SrCuSi [P6_3/mmc, hexagonal] by GGA-PBEsol → electronic DOS in a window of about ±0.2 eV centered on the Fermi energy 0.699 states/eV per atom
AgAu2SF2 [Immm, orthorhombic] by GGA-PBEsol → D_calc 9.436 g/cc, mean nearest-neighbour (NN) spacing 2.287 Å, average distance from Ag to its 2 nearest neighbors 2.401 Å, average distance from Au to its 2 nearest neighbors 2.231 Å
LiBr2 [P-1, triclinic] by GGA-PBEsol → cell volume per atom 27.7 Å³ per atom
BaMgPd2Cd2 [P-3m1, trigonal], on the lattice of BaMgPd2Zn2 by HSE → computed band-gap energy 0.00 eV
IrPS [P2_13, cubic] by r2SCAN+D3(BJ) (remark: without LO-TO splitting) → top zone-centre optical mode 482 cm^-1
CdSnAsSb [Cm, monoclinic] by GAM → cell volume per atom 34.8 Å³ per atom
CdAl2S4 [I4/m, tetragonal] by GGA-PBEsol → computed band-gap energy 1.88 eV; vs experiment: CdAl2S4 (tetragonal, I-4): band gap = 4.2 eV (approximate)
Rb2NbCl3F [Immm] by GGA-PBEsol → min. optical phonon freq. at Γ (imag. as negative) 38.88 cm^-1
La2Se3S [Imm2] by HISS+SOC → computed band-gap energy 2.21 eV
chalcopyrite CuInTe2 by r²SCAN (remark: without LO-TO splitting) → top zone-centre optical mode 170 cm^-1
GaAl6Sb3As4 [C2/m, monoclinic] by r²SCAN → bulk modulus B 72 GPa
BaSrLaCa3 [I4/mmm, tetragonal] by PET-OMat-S (machine-learned potential) → polycrystalline shear modulus in the Voigt-Reuss-Hill approximation 8.04 GPa, modulus of elasticity (Hill average) 20.43 GPa, highest zone-center phonon frequency of the computed cell 143.3 cm^-1, BaSr2Ca3–BaLa2Ca3 mixing energy (P4/mmm endmembers as reference) 26.18 meV atom⁻¹, ν_VRH 0.270, v_L (polycrystal) 2.965 km s⁻¹
MoPt2-type WPt2 by WC → electronic DOS in a window of about ±0.2 eV centered on the Fermi energy 0.556 states/eV per atom, average electron speed at the Fermi level 5.622 10⁵ m/s
RbK2InCl4 [P2/m, monoclinic] by HSE → cell volume per atom 33.6 Å³ per atom
PbAgBi [P6_3mc, hexagonal], on the lattice of CdAgBi by HSE → computed band-gap energy 0.00 eV
Cs2AgScCl6 [Fm-3m, cubic] by r²SCAN → D_calc 3.660 g/cc, mean nearest-neighbour (NN) spacing 2.763 Å, lattice parameter a 10.46 Å, Sc-site bond length averaged over the 6 nearest neighbours 2.499 Å; vs experiment: a = 10.452 Å (elpasolite (cubic K2NaAlF6 type), powder X-ray diffraction)
MgV2O6 [Amm2, orthorhombic] by r²SCAN → formation enthalpy -2.60 eV atom⁻¹; vs experiment: MgV2O6 (C2/m): formation enthalpy = -526.19 kcal/mol, or -2.5353 eV/atom (298 K)
Mo3WO12 [P1], +3% biaxial strain in the (001) plane by r2SCAN+SOC → E(ε) − E(0) 3.661 meV atom⁻¹, average in-plane stress (σ_xx + σ_yy)/2 (tensile > 0) 0.642 GPa
In2B3As2Sb3 [Imm2, orthorhombic] by r²SCAN → formation enthalpy 0.26 eV atom⁻¹
MgPbSn2Te4 [P2/m, monoclinic], +4.5% biaxial strain in the (001) plane by r²SCAN → lattice parameter a 8.066 Å, cell length b 4.681 Å, lattice constant c 7.507 Å, D_calc 6.142 g/cc, mean nearest-neighbour (NN) spacing 3.163 Å, d_min(Pb–first shell) 3.232 Å
ordered Hg0.25Zn0.75S [P-43m, cubic] by Stillinger-Weber (force field) → cell volume per atom 21.2 Å³ per atom
Sc3ZnAl3Ge2 [P-62m, hexagonal] by DFT-LDA → electronic DOS in a window of about ±0.2 eV centered on the Fermi energy 0.488 states/eV per atom
ordered GeS1.75Te0.25 [Pm, monoclinic] by rVV10 → formation enthalpy -0.23 eV atom⁻¹
CuPt-ordered InP0.5As0.5 by r²SCAN → lattice parameter a 4.247 Å, lattice constant c 20.82 Å, D_calc 5.140 g/cc, mean nearest-neighbour (NN) spacing 2.581 Å
BaLiMg2 [P4/mmm] by GGA-PBEsol (remark: without LO-TO splitting) → top zone-centre optical mode 202 cm^-1
V3Ge2Sn [Imm2, orthorhombic] by PET-OMat-S (machine-learned potential) (remark: doubtful: it relaxed to a cell whose proportions differ from the given one's by over 8%) → min. optical phonon freq. at Γ (imag. as negative) -43.54 cm^-1
YAgSe2 [P-3m1, trigonal] by r2SCAN+D3(BJ)-ATM → total (electronic + ionic) dielectric constant 20.4
LiZn2AlSe4 [I-4, tetragonal] by PET-MAD-S 1.6 (machine-learned potential) → polycrystalline shear modulus in the Voigt-Reuss-Hill approximation 25.68 GPa, modulus of elasticity (Hill average) 65.82 GPa, elastic constant C11 72.01 GPa, elastic constant C12 39.97 GPa, elastic constant C13 38.80 GPa, elastic constant C33 73.04 GPa
Ag4TiGeS6 [P1, triclinic] by HSE → computed band-gap energy 1.94 eV
AgInTe2 [I-42d], -1.6% biaxial strain in the (100) plane by GW (G₀W₀@HSE06) → computed band-gap energy 1.10 eV; vs experiment: unstrained AgInTe2 (I-42d): band gap = 0.96 eV
MgSc2Hf [Cmmm, orthorhombic] by vdW-DF-C09 → cell volume per atom 22.6 Å³ per atom
LaLuS2F2 [C2/m, monoclinic] by r2SCAN+D4 → harmonic mean of the directional hole effective masses 0.589 mₑ